Computed values

At the LDA level, wurtzite SiGe in P63mc shows a calculated direct band gap of 0.416 eV.

At the HSE06@PBE level, cubic BAs in F-43m (at 10 GPa) shows a calculated direct band gap of 4.183 eV. When BAs (zinc blende, F-43m) at ambient pressure is measured, the smallest direct gap is 4.12 eV (300 K, spectroscopic ellipsometry).

According to LDA, ZnSO₄ in No. 82 has a calculated direct band gap of 5.400 eV.

According to GGA-PBEsol, rock salt CaTe in No. 225 (+2% isotropic strain within the (001) plane) has a calculated direct band gap of 2.433 eV.

At the GGA-PBE level, alpha-quartz SiO2 in P3121 (+1% biaxial strain in the (0001) plane) shows a calculated direct band gap of 5.960 eV. When unstrained SiO2 (P42/mnm) is measured, the optical gap is 8.75 eV (single crystal, 290 K, optical absorption threshold).

According to TPSS, c-BP has a calculated direct band gap of 3.688 eV. In experiments on BP (F-43m), the smallest direct gap is 4.25 eV (film, photo- and electroreflectance).

According to GGA-PBEsol, löllingite (FeAs₂) (+1.5% [100] uniaxial strain) has a calculated direct band gap of 0.454 eV.

At the HSE06@PBE level, wurtzite BN shows a calculated direct band gap of 9.989 eV. In the lab, BN (hexagonal (layered), P63/mmc) shows a smallest direct gap of 6.42 eV (film, 300 K, photocurrent excitation spectroscopy).

According to GW (G0W0@PBE), ScLiS₂ in No. 166 (+2.25% [11̄00] uniaxial strain) has a calculated direct band gap of 4.072 eV.

At the GW (G0W0@PBE) level, ZnHgBeTe₃ in No. 156 shows a calculated direct band gap of 1.205 eV.

According to GGA-PBEsol, ordered Ga₀.₂₅In₀.₇₅N in No. 166 has a calculated direct band gap of 0.371 eV.

According to r2SCAN+rVV10, Nowotny–Juza ZnLiAs (at p = 16 GPa) has a calculated direct band gap of 2.247 eV. In experiments on ZnLiAs (F-43m) at ambient pressure, the band gap is 1.51 eV.